Pd2OCl2 (I41/amd): theory against experiment

### Lattice constant a
| source | value | notes |
|---|---|---|
| experiment | 6.313 Å | - |
| DFT-r2SCAN | 6.368 Å | calculated |

### Lattice constant c
| source | value | notes |
|---|---|---|
| experiment | 9.872 Å | cell quoted from ICSD 61333 |
| DFT-r2SCAN | 9.88 Å | calculated |